Q: What does PBEsol+D3(BJ) give for zinc-blende gallium(III) phosphide (shear strain of +4.5% between the [110] and [001] directions)?
A: The lowest Γ-point phonon frequency excluding acoustic modes (imaginary reported as negative) is 370.2 1/cm.

Q: What does DFT (PBEsol) give for CdZnS2 (space group P3m1) (+3% biaxial strain in the (0001) plane)?
A: The harmonic average of the effective mass of holes over crystal directions is 0.347 m_0.

Q: What does PET-OMAD-S (machine-learned potential) give for Zr<sub>3</sub>Ge<sub>3</sub>N<sub>8</sub> (space group R3, no. 146) (remark: doubtful: it relaxed to a cell whose proportions differ from the given one's by over 8%)?
A: The formation energy is -0.74 eV per atom.

Q: What does PET-OMAD-S (machine-learned potential) give for Pd<sub>2</sub>TiZrSi<sub>4</sub> (space group Pm, no. 6) (-1% (100) biaxial strain)?
A: The cell volume per atom is 15.3 Å³ per atom.

Task: estimate the DFT (PBEsol) result for Si<sub>2</sub>As<sub>2</sub>O (space group Cmc2<sub>1</sub>, no. 36).
Answer: D<sub>calc</sub> 3.740 g/cm³, mean nearest-neighbour distance 1.943 angstrom, lattice constant a 10.39 angstrom, unit-cell parameter b 6.307 angstrom, c-axis length 6.017 angstrom and mean As-site bond distance (CN = 3) 2.373 angstrom

Task: estimate the DFT (PBEsol) result for BaSrNI (space group R3m).
Answer: B<sub>0</sub> 43 GPa

Q: What does PBEsol0 give for zinc-blende cadmium(II) selenide (space group F-43m, no. 216) (+1.5% equibiaxial strain in (111), other strain components zero)?
A: The calculated minimum direct energy gap is 1.679 eV.
Experimentally, unstrained CdSe (zincblende, F-43m) has a band gap of 1.7 eV (300 K).

Q: What does DFT (PBE) give for Mo<sub>2</sub>TiHfSi<sub>4</sub> (space group Pmm2, no. 25)?
A: The cell volume per atom is 15.7 Å³ per atom.

Task: estimate the rVV10 result for SnTiCa<sub>2</sub>O<sub>6</sub> (space group P4mm, no. 99).
Answer: formation energy -2.79 eV per atom

Task: estimate the DFT (PBE) result for MoTaN<sub>2</sub> (space group C2/m, no. 12) (-1.6% [010] uniaxial strain).
Answer: first-shell Ta bond distance (max.) 2.246 angstrom and mean lateral strain ε<sub>lat</sub> 0.422 %

Q: What does GFN1-xTB (tight binding) give for zinc-blende Si<sub>0.5</sub>Ge<sub>0.5</sub> (space group F-43m, no. 216) (+1.2% (110) biaxial strain) (remark: without LO-TO splitting)?
A: The maximum zone-center phonon frequency (no LO-TO splitting) is 327 1/cm.
Measurements on Si0.5Ge0.5 (diamond-type random alloy, Fd-3m) find a highest zone-centre phonon of 490 cm⁻¹ (film, 300 K, Raman scattering).

Task: estimate the DFT (PBEsol) result for Ga3PAs2 (space group Cc).
Answer: formation energy -0.34 eV per atom

Task: estimate the r2SCAN meta-GGA result for GaInPAs (space group R3m, no. 160) (+3.6% equibiaxial strain in (0001), other strain components zero).
Answer: calculated VBM–CBM gap 0.21 eV

Q: What does DFT (PBE) give for MnNiCo<sub>2</sub> (space group I4/mmm, no. 139) (using the Co<sub>2</sub>NiAl cell parameters)?
A: The average Fermi velocity is 2.106 10⁵ m/s and the largest local magnetic moment (spin contribution) is 2.926 Bohr magnetons.

Task: estimate the DFT (PBE) result for GaY<sub>3</sub>N<sub>4</sub> (space group R-3m, no. 166).
Answer: calculated VBM–CBM gap 0.73 eV

Q: What does PBE0 give for ordered Si<sub>0.5</sub>Sn<sub>0.5</sub> (space group Imm2, no. 44)?
A: The calculated minimum direct energy gap is 0.935 eV.